Relaxed structures from a DFT study of Mn on B's site in BN (P63/mmc)

They can include metastable forms and reference structures, such as a clean host or a free molecule. Learned potentials proposed many of the starting structures, and made any amorphous part.

A periodic cell (B47MnN48, charge -3, net moment 3 μB), relaxed in HSE06 with forces of up to 0.13 eV/Å left:
96
Lattice="3.7508 -6.4965 6.5286 -7.5016 0 6.5286 -5.001 -8.662 0" pbc="T T T"
N -3.736 -3.59 1.479
B -2.495 -2.89 1.494
N -2.511 -1.464 1.481
B -1.252 -5.066 1.602
N -1.24 -3.617 1.562
B 0.007 -2.881 1.605
B -3.706 -9.386 1.699
B -2.473 -7.255 1.697
N -2.486 -5.779 1.675
B -3.765 -5.034 1.689
N 0.012 -1.456 1.676
B -1.272 -0.72 1.69
N -6.377 -8.022 1.912
N -3.614 -8.018 1.863
N -4.994 -5.626 1.915
Mn -4.981 -7.229 3.076
B -6.223 -7.927 4.831
B -3.783 -7.922 4.796
B -4.999 -5.808 4.818
B -3.747 -12.276 4.918
N -4.994 -11.564 4.93
N -2.499 -11.557 4.904
B -7.485 -10.105 4.894
B -4.998 -10.114 4.932
B -2.518 -10.104 4.901
N -8.751 -9.383 4.868
N -6.249 -9.407 4.932
N -3.752 -9.407 4.926
N -1.254 -9.382 4.86
B -8.744 -7.929 4.892
B -1.261 -7.927 4.878
N -7.522 -7.204 4.917
N -2.481 -7.205 4.913
N 0.007 -7.215 4.87
B -7.51 -5.769 4.912
B -2.493 -5.772 4.915
B 0.006 -5.774 4.898
N -1.235 -5.051 4.912
N 1.259 -5.057 4.898
N -6.272 -5.041 4.915
N -3.73 -5.042 4.924
B -6.255 -3.622 4.883
B -3.742 -3.623 4.89
B -1.245 -3.612 4.911
N -5 -2.888 4.866
N -2.493 -2.891 4.894
B -4.992 -1.448 4.865
N -5.005 -7.217 5.167
B -1.244 -9.384 8.024
N -1.251 -7.941 8.018
B -2.495 -7.224 8.048
B 0.001 -7.224 8.024
N -0.03 -5.783 8.049
N -6.242 -12.28 8.116
B -7.484 -11.561 8.104
B -4.976 -11.563 8.148
N -9.962 -10.145 8.085
N -7.476 -10.122 8.103
N -4.989 -10.111 8.115
N -2.508 -10.076 8.052
B -8.728 -9.399 8.09
B -6.231 -9.393 8.097
B -3.744 -9.376 8.068
N -8.698 -7.959 8.084
N -6.226 -7.949 8.107
N -3.745 -7.934 8.083
B -7.474 -7.231 8.09
B -4.988 -7.219 8.084
N -7.487 -5.784 8.118
N -4.997 -5.777 8.115
N -2.504 -5.783 8.077
B -6.247 -5.055 8.109
B -3.746 -5.066 8.091
B -1.254 -5.063 8.074
N -6.237 -3.616 8.124
N -3.731 -3.629 8.104
B -4.979 -2.905 8.099
B -3.757 -13.75 8.242
N -3.747 -12.274 8.234
B -2.472 -11.525 8.243
B -7.501 -14.437 11.42
N -8.75 -13.716 11.414
N -6.259 -13.711 11.414
B -8.756 -12.273 11.429
B -6.26 -12.268 11.422
N -7.509 -11.546 11.404
N -5.018 -11.538 11.43
B -7.515 -10.1 11.396
B -5.007 -10.1 11.407
N -6.258 -9.379 11.383
N -3.757 -9.378 11.402
B -6.253 -7.936 11.397
B -3.749 -7.939 11.402
N -5 -7.217 11.399
N -2.5 -7.219 11.395
B -4.996 -5.775 11.426

A periodic cell (B47MnN48, charge +4, net moment 4 μB), relaxed in HSE06:
96
Lattice="3.7508 -6.4965 6.5286 -7.5016 0 6.5286 -5.001 -8.662 0" pbc="T T T"
N -2.495 -5.771 1.645
B -1.237 -5.045 1.604
N -3.75 -3.598 1.587
N -1.25 -3.609 1.589
B -2.498 -2.889 1.581
B 0 -2.9 1.601
N -2.511 -1.452 1.585
N 0 -1.449 1.638
B -3.738 -9.436 1.657
B -2.448 -7.202 1.66
B -3.715 -5.016 1.657
B -1.264 -0.773 1.652
N -6.335 -7.984 1.786
N -3.669 -7.987 1.798
N -5.005 -5.682 1.795
Mn -5.006 -7.22 2.565
N -5.001 -7.219 4.56
B -6.291 -7.967 4.824
B -3.708 -7.965 4.819
B -4.999 -5.726 4.822
B -3.754 -12.269 4.903
N -2.499 -11.55 4.909
N -5.001 -11.547 4.901
B -7.509 -10.113 4.91
B -5.001 -10.113 4.889
B -2.493 -10.11 4.901
N -8.754 -9.385 4.913
N -6.251 -9.385 4.883
N -3.748 -9.385 4.878
N -1.248 -9.384 4.894
B -8.759 -7.948 4.913
B -1.243 -7.943 4.898
N -7.503 -7.22 4.887
N -2.498 -7.218 4.877
N 0.002 -7.216 4.899
B -7.503 -5.774 4.895
B -2.495 -5.769 4.887
B -0.003 -5.77 4.901
N -6.252 -5.051 4.884
N -3.75 -5.051 4.881
N -1.251 -5.051 4.898
N 1.25 -5.051 4.907
B -6.248 -3.601 4.911
B -3.749 -3.6 4.909
B -1.252 -3.607 4.903
N -5.002 -2.886 4.912
N -2.5 -2.887 4.911
B -5.001 -1.445 4.914
N -6.258 -12.27 8.135
B -7.505 -11.549 8.127
B -5.018 -11.54 8.142
N -9.991 -10.119 8.125
N -7.501 -10.106 8.126
N -5.007 -10.102 8.129
N -2.512 -10.089 8.125
B -8.745 -9.387 8.126
B -6.254 -9.382 8.123
B -3.763 -9.373 8.12
B -1.253 -9.375 8.121
N -8.733 -7.941 8.125
N -6.246 -7.938 8.114
N -3.756 -7.934 8.113
N -1.256 -7.939 8.116
B -7.489 -7.212 8.118
B -5.001 -7.214 8.126
B -2.503 -7.219 8.118
B -0.011 -7.222 8.121
N -7.499 -5.773 8.12
N -5.004 -5.773 8.12
N -2.51 -5.776 8.12
N -0.022 -5.777 8.129
B -6.253 -5.051 8.123
B -3.755 -5.055 8.123
B -1.267 -5.05 8.123
N -6.25 -3.611 8.123
N -3.75 -3.614 8.123
B -4.999 -2.9 8.12
B -3.809 -13.699 8.188
N -3.762 -12.266 8.18
B -2.544 -11.509 8.19
B -7.503 -14.438 11.44
N -8.753 -13.714 11.437
N -6.254 -13.716 11.448
B -8.752 -12.271 11.432
B -6.25 -12.273 11.436
N -5 -11.55 11.435
N -7.501 -11.55 11.432
B -7.5 -10.107 11.426
B -4.999 -10.107 11.434
N -6.25 -9.383 11.426
N -3.752 -9.382 11.442
B -6.253 -7.939 11.43
B -3.749 -7.94 11.44
N -5.002 -7.216 11.437
N -2.502 -7.217 11.447
B -5.004 -5.77 11.434

A periodic cell (B47MnN48, charge -4, net moment 4 μB), relaxed in HSE06:
96
Lattice="3.7508 -6.4965 6.5286 -7.5016 0 6.5286 -5.001 -8.662 0" pbc="T T T"
N -3.752 -3.589 1.471
N -1.252 -3.61 1.546
B -2.51 -2.887 1.482
N -2.526 -1.461 1.473
B -1.263 -5.059 1.589
B -0.004 -2.875 1.591
B -3.719 -9.38 1.686
B -2.488 -7.25 1.683
N -2.496 -5.774 1.658
B -3.777 -5.035 1.669
N -0.002 -1.451 1.662
B -1.286 -0.717 1.677
N -3.634 -8.009 1.838
N -6.384 -8.018 1.899
N -5.004 -5.635 1.883
Mn -4.992 -7.224 3.077
N -1.253 -9.379 4.845
B -6.222 -7.921 4.836
B -3.781 -7.918 4.795
B -4.999 -5.804 4.812
B -3.745 -12.276 4.906
N -4.992 -11.556 4.933
N -2.498 -11.552 4.887
B -7.484 -10.103 4.916
B -4.996 -10.11 4.942
B -2.515 -10.104 4.89
N -8.751 -9.383 4.886
N -6.249 -9.401 4.948
N -3.75 -9.4 4.928
B -8.747 -7.93 4.906
B -1.259 -7.93 4.865
N -7.523 -7.205 4.929
N -2.48 -7.202 4.909
N 0.007 -7.213 4.855
B -7.513 -5.769 4.916
B -2.489 -5.77 4.919
B 0.007 -5.777 4.89
N 1.259 -5.053 4.883
N -6.273 -5.04 4.919
N -3.729 -5.039 4.929
N -1.234 -5.045 4.914
B -6.258 -3.62 4.889
B -3.742 -3.62 4.906
B -1.242 -3.61 4.92
N -5.001 -2.887 4.878
N -2.493 -2.888 4.912
B -4.995 -1.447 4.876
N -5.003 -7.212 5.171
B -1.26 -9.377 8.026
N -1.268 -7.936 8.027
B -0.016 -7.218 8.023
N -6.254 -12.273 8.138
B -7.495 -11.545 8.13
N -9.973 -10.135 8.085
N -7.488 -10.109 8.122
N -5.002 -10.104 8.142
N -2.52 -10.075 8.064
B -8.735 -9.388 8.098
B -6.244 -9.377 8.125
B -3.758 -9.368 8.092
N -8.711 -7.948 8.082
N -6.24 -7.937 8.119
N -3.759 -7.93 8.107
B -7.485 -7.218 8.092
B -5.004 -7.206 8.101
B -2.512 -7.212 8.068
N -7.498 -5.772 8.113
N -5.007 -5.766 8.128
N -2.517 -5.775 8.102
N -0.042 -5.78 8.056
B -1.266 -5.05 8.095
B -6.255 -5.047 8.114
B -3.759 -5.049 8.117
N -6.249 -3.608 8.118
N -3.743 -3.614 8.123
B -4.99 -2.895 8.105
B -3.77 -13.745 8.241
N -3.76 -12.271 8.235
B -4.99 -11.551 8.166
B -2.486 -11.525 8.237
B -7.502 -14.443 11.416
N -8.751 -13.718 11.396
N -6.261 -13.716 11.419
B -8.756 -12.278 11.406
B -6.26 -12.276 11.412
N -7.509 -11.55 11.385
N -5.019 -11.544 11.426
B -7.515 -10.109 11.371
B -5.01 -10.108 11.393
N -6.259 -9.382 11.361
N -3.759 -9.382 11.398
B -6.254 -7.944 11.369
B -3.751 -7.945 11.389
N -5.001 -7.217 11.376
N -2.501 -7.223 11.397
B -4.997 -5.779 11.404

A periodic cell (B47MnN48, charge +2, net moment 2 μB), relaxed in DD-RSH-CAM with forces of up to 0.11 eV/Å left:
96
Lattice="3.7508 -6.4965 6.5286 -7.5016 0 6.5286 -5.001 -8.662 0" pbc="T T T"
B -3.725 -9.454 1.549
N -2.495 -5.775 1.516
B -3.71 -5.009 1.525
B -1.233 -5.05 1.541
N -3.745 -3.591 1.529
N -1.247 -3.612 1.54
B -2.493 -2.892 1.532
B 0.006 -2.905 1.54
N -2.514 -1.459 1.527
N 0.002 -1.45 1.512
B -1.269 -0.78 1.522
B -2.428 -7.207 1.55
N -6.399 -8.017 1.723
N -5.009 -5.609 1.726
N -3.611 -8.022 1.759
Mn -5.023 -7.207 2.813
B -3.75 -12.273 4.898
N -5.002 -11.549 4.91
N -2.499 -11.55 4.909
B -7.51 -10.109 4.93
B -2.49 -10.112 4.921
N -8.754 -9.384 4.909
N -1.246 -9.386 4.899
B -8.761 -7.944 4.926
B -1.239 -7.945 4.913
N -5 -7.219 4.934
N 0.001 -7.218 4.885
B 0.001 -5.775 4.889
N -1.251 -5.052 4.906
N 1.251 -5.053 4.894
B -6.253 -3.598 4.917
B -3.753 -3.599 4.928
B -1.253 -3.608 4.907
N -5.002 -2.884 4.903
N -2.504 -2.885 4.909
B -5.007 -1.441 4.895
B -5.001 -10.115 4.958
N -6.253 -9.386 4.969
N -3.748 -9.387 4.965
B -6.282 -7.959 5.025
B -3.717 -7.959 5.018
N -7.503 -7.219 4.967
N -2.496 -7.218 4.963
B -7.507 -5.771 4.954
B -2.493 -5.77 4.956
B -5 -5.738 5.023
N -6.25 -5.05 4.962
N -3.75 -5.049 4.968
N -3.764 -12.264 8.035
B -3.826 -13.697 8.05
N -6.259 -12.268 8.119
B -7.506 -11.552 8.144
B -5.023 -11.538 8.082
B -2.555 -11.494 8.054
N -9.984 -10.131 8.103
N -7.498 -10.108 8.143
N -5.008 -10.102 8.117
N -2.517 -10.075 8.075
B -8.734 -9.395 8.122
B -6.252 -9.38 8.145
B -3.772 -9.363 8.117
B -1.255 -9.367 8.081
N -8.721 -7.945 8.103
N -6.244 -7.939 8.147
N -3.758 -7.93 8.138
N -1.259 -7.935 8.106
B -7.476 -7.215 8.132
B -2.511 -7.211 8.136
B -0.016 -7.222 8.078
N -7.498 -5.776 8.119
N -2.514 -5.774 8.147
N -0.036 -5.776 8.073
B -6.249 -5.053 8.142
B -1.28 -5.046 8.116
N -6.249 -3.612 8.118
B -4.99 -2.912 8.131
B -5.002 -7.211 8.164
N -5.006 -5.773 8.159
B -3.757 -5.055 8.162
N -3.748 -3.617 8.155
B -7.503 -14.437 11.424
N -8.752 -13.714 11.443
N -6.251 -13.716 11.436
B -8.75 -12.272 11.423
B -6.251 -12.272 11.422
N -7.5 -11.551 11.421
N -4.998 -11.551 11.428
B -7.496 -10.108 11.406
B -5 -10.105 11.408
N -6.248 -9.384 11.396
N -3.75 -9.383 11.411
B -6.25 -7.941 11.398
B -3.753 -7.939 11.407
N -5.001 -7.218 11.411
N -2.503 -7.216 11.421
B -5.002 -5.776 11.415

A periodic cell (B47MnN48, charge +1, net moment 3 μB), relaxed in DD-RSH-CAM with forces of up to 0.17 eV/Å left:
96
Lattice="3.7508 -6.4965 6.5286 -7.5016 0 6.5286 -5.001 -8.662 0" pbc="T T T"
N -2.516 -1.455 1.549
B -3.73 -9.429 1.617
B -2.455 -7.214 1.62
N -2.496 -5.772 1.616
B -1.241 -5.05 1.602
B -3.729 -5.021 1.606
N -3.748 -3.592 1.553
N -1.249 -3.611 1.588
B -2.499 -2.888 1.558
B 0.002 -2.896 1.6
N 0 -1.45 1.612
B -1.268 -0.758 1.597
N -6.362 -7.999 1.708
N -3.638 -8.007 1.738
N -5.007 -5.649 1.724
Mn -5.008 -7.218 2.616
N -5 -7.216 4.82
B -3.749 -12.274 4.898
N -2.499 -11.551 4.901
N -5.001 -11.548 4.907
B -7.51 -10.109 4.914
B -5.001 -10.113 4.93
B -2.491 -10.113 4.91
N -8.753 -9.383 4.902
N -6.253 -9.385 4.933
N -3.748 -9.386 4.932
N -1.249 -9.384 4.896
B -6.278 -7.955 4.947
B -3.724 -7.956 4.944
B -8.762 -7.942 4.911
B -1.24 -7.943 4.903
N -7.502 -7.219 4.932
N -2.499 -7.219 4.928
N 0.002 -7.218 4.886
B -7.51 -5.771 4.927
B -2.493 -5.771 4.926
B 0.003 -5.775 4.892
B -5.001 -5.741 4.947
N -6.253 -5.051 4.931
N -3.749 -5.051 4.932
N -1.25 -5.052 4.902
N 1.25 -5.053 4.891
B -6.254 -3.6 4.909
B -3.752 -3.6 4.914
B -1.251 -3.608 4.904
N -5.002 -2.886 4.901
N -2.502 -2.887 4.906
B -5.005 -1.441 4.893
B -3.8 -13.706 8.136
N -6.257 -12.27 8.135
N -3.763 -12.264 8.149
B -7.503 -11.551 8.136
B -5.015 -11.541 8.139
B -2.532 -11.51 8.141
N -9.986 -10.128 8.108
N -7.499 -10.108 8.13
N -5.005 -10.101 8.133
N -2.516 -10.081 8.097
B -8.741 -9.391 8.119
B -6.253 -9.383 8.134
B -3.764 -9.367 8.118
B -1.256 -9.373 8.094
N -8.727 -7.944 8.109
N -6.246 -7.94 8.124
N -3.758 -7.93 8.118
N -1.258 -7.936 8.1
B -7.486 -7.216 8.124
B -5.003 -7.212 8.137
B -2.506 -7.214 8.119
B -0.014 -7.218 8.092
N -7.499 -5.775 8.134
N -5.005 -5.773 8.132
N -2.512 -5.775 8.126
N -0.028 -5.773 8.096
B -6.251 -5.053 8.139
B -3.756 -5.054 8.137
B -1.272 -5.05 8.119
N -6.252 -3.613 8.134
N -3.749 -3.615 8.133
B -4.994 -2.904 8.125
B -7.506 -14.437 11.417
N -8.752 -13.715 11.409
N -6.253 -13.716 11.428
B -8.75 -12.275 11.419
B -6.253 -12.273 11.424
N -7.5 -11.551 11.419
N -5.001 -11.549 11.43
B -7.499 -10.108 11.414
B -5.001 -10.103 11.417
N -6.251 -9.385 11.408
N -3.75 -9.383 11.42
B -6.248 -7.941 11.408
B -3.752 -7.938 11.412
N -5.001 -7.218 11.41
N -2.501 -7.218 11.417
B -4.999 -5.774 11.413

A periodic cell (B47MnN48, net moment 4 μB), relaxed in DD-RSH-CAM with forces of up to 0.19 eV/Å left:
96
Lattice="3.7508 -6.4965 6.5286 -7.5016 0 6.5286 -5.001 -8.662 0" pbc="T T T"
N -3.748 -3.583 1.518
B -2.505 -2.887 1.525
N -2.538 -1.47 1.512
B -3.73 -9.4 1.619
B -2.437 -7.214 1.616
N -2.479 -5.763 1.612
B -3.732 -5.009 1.597
B -1.238 -5.042 1.594
N -1.245 -3.603 1.573
B 0.002 -2.876 1.599
N -0.006 -1.437 1.623
B -1.307 -0.741 1.604
N -6.407 -8.026 1.723
N -3.61 -7.987 1.72
N -4.979 -5.635 1.71
Mn -4.964 -7.205 2.638
B -3.749 -12.274 4.902
N -2.5 -11.55 4.9
N -5.001 -11.549 4.913
B -7.509 -10.108 4.919
B -5.003 -10.112 4.94
B -2.494 -10.112 4.915
N -8.753 -9.384 4.903
N -3.75 -9.385 4.945
N -1.249 -9.384 4.894
B -8.761 -7.942 4.916
B -1.242 -7.943 4.907
N -7.505 -7.218 4.949
N -5.002 -7.218 4.88
N -2.498 -7.218 4.944
N 0.001 -7.218 4.883
B -7.509 -5.772 4.935
B -2.495 -5.771 4.936
B 0.003 -5.774 4.894
N -6.252 -5.051 4.943
N -3.75 -5.05 4.95
N -1.25 -5.052 4.905
N 1.25 -5.053 4.888
B -6.254 -3.601 4.911
B -3.752 -3.602 4.919
B -1.251 -3.609 4.908
N -5.001 -2.886 4.901
N -2.502 -2.887 4.909
B -5.005 -1.441 4.893
N -6.253 -9.386 4.953
B -6.276 -7.954 4.962
B -3.727 -7.953 4.965
B -5.001 -5.748 4.966
B -3.808 -13.749 8.149
N -6.259 -12.274 8.136
B -7.5 -11.552 8.136
B -5.002 -11.557 8.147
B -2.509 -11.529 8.147
N -9.982 -10.121 8.099
N -7.493 -10.11 8.132
N -5.003 -10.109 8.137
N -2.518 -10.087 8.083
B -8.736 -9.387 8.11
B -6.246 -9.388 8.135
B -3.761 -9.378 8.112
B -1.261 -9.377 8.068
N -8.703 -7.942 8.096
N -6.237 -7.942 8.127
N -3.762 -7.936 8.116
N -1.275 -7.941 8.078
B -7.474 -7.213 8.118
B -5 -7.213 8.138
B -2.515 -7.216 8.108
B -0.028 -7.226 8.062
N -7.49 -5.77 8.131
N -5.007 -5.772 8.134
N -2.527 -5.776 8.121
N -0.063 -5.785 8.072
B -3.761 -5.051 8.136
B -1.283 -5.056 8.108
B -6.25 -5.044 8.138
N -6.249 -3.605 8.134
N -3.749 -3.612 8.133
B -4.994 -2.893 8.122
N -3.761 -12.281 8.169
B -7.506 -14.436 11.419
N -8.752 -13.715 11.405
N -6.253 -13.715 11.426
B -8.751 -12.275 11.421
B -6.254 -12.272 11.424
N -7.501 -11.55 11.414
N -5.001 -11.549 11.431
B -7.499 -10.108 11.412
B -5.002 -10.104 11.416
N -6.25 -9.384 11.401
N -3.751 -9.383 11.416
B -6.249 -7.94 11.406
B -3.752 -7.938 11.411
N -5.001 -7.218 11.403
N -2.501 -7.218 11.412
B -4.999 -5.774 11.418

A periodic cell (B47MnN48, charge -1, net moment 5 μB), relaxed in DD-RSH-CAM:
96
Lattice="3.7508 -6.4965 6.5286 -7.5016 0 6.5286 -5.001 -8.662 0" pbc="T T T"
N -3.75 -3.574 1.512
B -2.509 -2.884 1.516
N -2.532 -1.465 1.486
B -1.291 -0.727 1.512
B -3.703 -9.403 1.58
B -2.464 -7.248 1.622
N -2.497 -5.773 1.643
B -1.261 -5.055 1.605
B -3.768 -5.014 1.641
N -1.251 -3.609 1.567
B -0.003 -2.879 1.575
N 0.002 -1.45 1.563
N -3.6 -8.03 1.687
N -5.011 -5.596 1.792
Mn -5.05 -7.285 2.735
B -3.748 -12.273 4.903
N -5 -11.548 4.912
N -2.499 -11.549 4.901
B -7.506 -10.107 4.922
B -2.495 -10.111 4.924
N -8.752 -9.383 4.904
N -1.249 -9.383 4.896
B -8.759 -7.94 4.927
B -1.243 -7.942 4.909
N 0.002 -7.217 4.878
B -2.496 -5.771 4.943
B 0.003 -5.773 4.89
N -1.25 -5.051 4.904
N 1.251 -5.052 4.883
B -6.253 -3.603 4.919
B -3.752 -3.604 4.921
B -1.249 -3.608 4.905
N -5.001 -2.886 4.902
N -2.501 -2.886 4.906
B -5.003 -1.441 4.894
B -5 -10.11 4.952
N -6.252 -9.385 4.969
N -3.749 -9.386 4.968
B -3.731 -7.95 4.992
B -6.27 -7.949 5
N -7.504 -7.217 4.971
N -5.001 -7.217 4.979
N -2.496 -7.217 4.962
B -7.506 -5.77 4.955
B -5.001 -5.752 4.992
N -6.253 -5.049 4.974
N -3.748 -5.049 4.97
B -0.018 -7.217 8.044
N -2.64 -14.506 8.062
B -3.788 -13.737 8.072
N -6.256 -12.272 8.13
N -3.762 -12.263 8.139
B -7.495 -11.556 8.134
B -4.995 -11.553 8.134
N -9.962 -10.15 8.064
N -7.485 -10.116 8.128
N -5.002 -10.101 8.135
N -2.527 -10.054 8.061
B -8.731 -9.395 8.094
B -6.243 -9.387 8.137
B -3.762 -9.362 8.104
B -1.259 -9.367 8.059
N -8.696 -7.952 8.087
N -6.235 -7.942 8.135
N -3.763 -7.922 8.123
N -1.271 -7.927 8.073
B -7.48 -7.22 8.122
B -5.003 -7.208 8.146
B -2.511 -7.211 8.112
N -7.498 -5.775 8.139
N -5.009 -5.77 8.147
N -2.521 -5.773 8.131
N -0.056 -5.776 8.052
B -3.758 -5.056 8.145
B -1.275 -5.053 8.107
B -6.26 -5.048 8.143
N -6.249 -3.613 8.126
N -3.742 -3.623 8.134
B -4.987 -2.907 8.107
B -2.498 -11.5 8.161
B -7.505 -14.435 11.429
N -8.75 -13.714 11.406
N -6.252 -13.714 11.429
B -8.75 -12.275 11.429
B -6.253 -12.271 11.433
N -7.5 -11.549 11.417
N -5 -11.548 11.439
B -7.499 -10.107 11.416
B -5 -10.104 11.419
N -6.25 -9.384 11.399
N -3.75 -9.383 11.416
B -6.248 -7.939 11.404
B -3.751 -7.937 11.412
N -5 -7.217 11.399
N -2.5 -7.218 11.41
B -4.997 -5.772 11.425

A periodic cell (B47MnN48, charge -2, net moment 4 μB), relaxed in DD-RSH-CAM with forces of up to 0.13 eV/Å left:
96
Lattice="3.7508 -6.4965 6.5286 -7.5016 0 6.5286 -5.001 -8.662 0" pbc="T T T"
N -3.611 -8.021 1.205
N -2.489 -5.781 1.529
N -3.741 -3.578 1.468
N -1.243 -3.615 1.547
B -2.5 -2.888 1.476
N -2.523 -1.468 1.47
N 0.011 -1.452 1.528
B -1.253 -5.063 1.563
B -3.761 -5.019 1.606
B 0.006 -2.88 1.562
B -1.284 -0.731 1.605
N -6.386 -8.04 1.863
N -4.983 -5.608 1.867
Mn -4.734 -7.373 2.714
B -3.743 -7.947 4.661
B -3.75 -12.274 4.944
N -2.5 -11.558 4.934
B -7.5 -10.102 4.925
B -2.513 -10.11 4.935
N -8.755 -9.382 4.897
N -1.254 -9.382 4.888
B -8.761 -7.936 4.912
B -1.254 -7.929 4.916
N -5.027 -7.203 4.946
N -2.479 -7.205 4.939
N 0.007 -7.214 4.91
B -7.512 -5.768 4.941
B 0.003 -5.772 4.929
N 1.253 -5.054 4.919
N -1.245 -5.048 4.946
B -6.257 -3.604 4.914
B -3.752 -3.612 4.922
B -1.248 -3.61 4.946
N -5.004 -2.886 4.898
N -2.502 -2.886 4.925
B -5.004 -1.442 4.883
N -5.002 -11.556 4.962
B -4.989 -10.108 4.97
N -6.254 -9.384 4.965
N -3.751 -9.409 4.955
B -6.268 -7.935 4.97
N -7.517 -7.211 4.965
B -5.013 -5.764 4.969
B -2.493 -5.784 4.954
N -6.264 -5.042 4.969
N -3.752 -5.05 4.959
B -11.199 -9.392 7.955
B -1.251 -9.374 8.048
B -9.968 -7.26 7.955
B -0.01 -7.223 8.049
N -9.959 -10.147 8.087
N -2.512 -10.071 8.098
B -8.725 -9.4 8.114
B -3.748 -9.373 8.117
N -8.696 -7.959 8.089
N -3.753 -7.932 8.128
N -1.263 -7.934 8.06
B -7.477 -7.227 8.138
B -4.992 -7.218 8.147
B -2.505 -7.217 8.095
N -7.488 -5.781 8.13
N -2.51 -5.777 8.126
N -0.037 -5.782 8.096
B -6.249 -5.053 8.142
B -1.259 -5.061 8.127
N -6.24 -3.617 8.127
B -4.981 -2.905 8.137
N -6.243 -12.279 8.169
B -7.484 -11.561 8.169
B -4.977 -11.563 8.195
N -7.476 -10.121 8.167
N -4.991 -10.11 8.169
B -6.232 -9.394 8.166
N -6.23 -7.948 8.164
N -4.999 -5.777 8.155
B -3.749 -5.061 8.153
N -3.733 -3.625 8.165
B -3.763 -13.752 8.252
N -3.745 -12.275 8.262
B -2.475 -11.52 8.253
B -7.507 -14.434 11.443
N -8.754 -13.715 11.409
N -6.255 -13.711 11.407
B -8.755 -12.275 11.441
B -6.26 -12.269 11.422
N -7.506 -11.547 11.415
N -5.009 -11.543 11.428
B -7.512 -10.101 11.415
B -5.007 -10.101 11.416
N -6.254 -9.381 11.404
N -3.755 -9.38 11.412
B -6.251 -7.936 11.423
B -3.751 -7.936 11.409
N -5 -7.216 11.41
N -2.501 -7.219 11.393
B -4.998 -5.772 11.435

A periodic cell (B47MnN48, charge -3, net moment 3 μB), relaxed in DD-RSH-CAM with forces of up to 0.16 eV/Å left:
96
Lattice="3.7508 -6.4965 6.5286 -7.5016 0 6.5286 -5.001 -8.662 0" pbc="T T T"
N -3.622 -8.022 1.318
B -3.768 -5.034 1.412
B -3.705 -9.385 1.517
N -2.483 -5.782 1.457
N -3.737 -3.581 1.493
B -2.495 -2.89 1.541
B -1.253 -5.067 1.554
N -1.238 -3.618 1.578
B 0.008 -2.878 1.613
N -2.518 -1.469 1.564
N 0.008 -1.452 1.622
B -1.277 -0.719 1.696
N -6.383 -8.022 1.91
Mn -4.787 -7.12 2.739
B -4.999 -5.788 4.645
B -3.761 -7.936 4.663
B -3.748 -12.274 4.942
N -2.501 -11.557 4.915
B -7.497 -10.11 4.949
B -2.516 -10.109 4.91
N -8.755 -9.386 4.92
N -3.753 -9.412 4.913
N -1.253 -9.382 4.885
B -8.757 -7.937 4.92
B -1.262 -7.925 4.929
N -2.48 -7.203 4.949
N 0.007 -7.214 4.934
B -7.504 -5.765 4.914
N 1.258 -5.055 4.935
N -6.276 -5.04 4.881
N -3.729 -5.044 4.941
B -6.259 -3.621 4.891
B -3.744 -3.628 4.933
N -5.002 -2.89 4.887
B -5.001 -1.452 4.897
N -4.997 -11.557 4.96
B -4.992 -10.11 4.957
N -6.257 -9.397 4.986
B -6.254 -7.94 4.988
N -7.521 -7.215 4.954
N -5.034 -7.234 4.974
B -2.494 -5.772 4.972
B 0.006 -5.771 4.953
N -1.234 -5.047 4.974
B -1.245 -3.61 4.963
N -2.496 -2.889 4.955
N -1.25 -12.151 7.865
B -2.472 -11.531 8.037
B -9.973 -7.267 7.964
N -9.961 -10.149 8.133
N -2.511 -10.071 8.085
B -8.728 -9.4 8.138
B -3.746 -9.375 8.129
B -1.247 -9.38 8.07
N -8.693 -7.96 8.1
N -1.254 -7.939 8.112
B -7.473 -7.231 8.139
B -2.498 -7.223 8.127
B -0.004 -7.224 8.112
N -7.487 -5.785 8.137
N -0.041 -5.784 8.123
B -6.248 -5.056 8.146
B -1.261 -5.061 8.143
B -3.761 -13.753 8.239
N -6.244 -12.278 8.175
N -3.747 -12.277 8.161
B -7.486 -11.563 8.178
B -4.976 -11.564 8.166
N -7.478 -10.123 8.178
N -4.992 -10.11 8.162
B -6.233 -9.395 8.169
N -6.225 -7.95 8.175
N -3.748 -7.934 8.154
B -4.989 -7.218 8.15
N -4.998 -5.779 8.168
N -2.508 -5.783 8.152
B -3.748 -5.065 8.158
N -6.239 -3.619 8.153
N -3.734 -3.629 8.177
B -4.981 -2.907 8.163
N -8.752 -13.718 11.424
N -6.259 -13.712 11.419
B -6.259 -12.269 11.428
N -7.507 -11.547 11.413
N -5.014 -11.542 11.427
B -7.514 -10.102 11.417
B -5.009 -10.102 11.423
N -6.258 -9.379 11.417
N -3.76 -9.38 11.427
B -6.253 -7.935 11.445
B -3.752 -7.94 11.434
N -5.001 -7.217 11.441
N -2.502 -7.223 11.418
B -7.506 -14.439 11.461
B -8.756 -12.277 11.466
B -4.995 -5.773 11.459
